Formula, Symmetry, Case, Functional, Theoretical band gap [eV], expt.
delafossite silver aluminate, #166, -, r2SCANh, 2.63, "optical gap 3.6 eV (powder, diffuse reflectance)"
cubic AgCaPdY, #216, -, HSE06, 0.00, -
Co2InGe2, P-3m1, -, HSE12s+SOC, 0.00, -
monoclinic GeSi6Sn, #8, -, HSE06, 0.79, -
rhombohedral MgPb2SnTe4, #160, at the lattice parameters of Pb2CdSnTe4, PBEsol, 0.34, -
trigonal ZnSe (zinc selenide), #156, "ε_biax = +3% in the (0001) plane, all other strains zero", LDA, 0.77, "unstrained ZnSe (cubic, F-43m): band gap 2.8 eV"
tetragonal Na2S (sodium sulfide), #136, -, DD-r2SCANH, 3.96, -
trigonal BaIr2O6, #162, -, r2SCAN+SOC, 0.00, -
CsRbCaClI3, Imm2, -, HSE06, 4.99, -
InGaAl2Sb4, I-4, -, r2SCAN, 0.97, -
HfZrGe2O8, I-4m2, "+1.6% biaxial strain in the (100) plane, other dimensions held", DD-r2SCANH, 7.12, -
Ba2ZrS2Se2, I4/mmm, -, HSE06, 1.20, -
tetragonal GaP (gallium phosphide), #136, -, HSE06, 1.85, "GaP (zincblende, F-43m): band gap 2.3 eV (300 K)"
monoclinic OsSSb, #14, at the lattice parameters of FeSbS, HSE06, 2.14, "unstrained OsSSb (P21/c): band gap 1.2 eV (thermal gap, from data above 700 K, resistivity vs temperature)"
In3Ga3P5Bi, Cm, -, HSE06, 0.50, -
tetragonal Ru2TaW2, #139, -, HSE06, 0.00, -
trigonal C6Nb2Si3Ta, #156, at the lattice parameters of TaTi2Si3C6, MN12-SX, 0.00, -
rhombohedral BaCuIr2, #160, (0001)-plane biaxial strain: -1.2%, HSE12s+SOC, 0.00, -
Y2ScInN4, R3m, -, B1WC, 1.83, -
rhombohedral HgIn4SSb4, #160, -, r2SCAN-L, 0.00, -
orthorhombic Co3Ga2Ge, #65, -, PBEsol+SOC, 0.00, -
monoclinic Bi3S3SbTe3, #6, -1.6% uniaxial strain parallel to [010], ωB97X, 4.80, -
monoclinic Cs3Fr2H6Rb, #8, -, HSE06, 3.13, -
Mg3ZnSe4, R-3m, at 2.5 GPa, RS-DDH, 1.87, -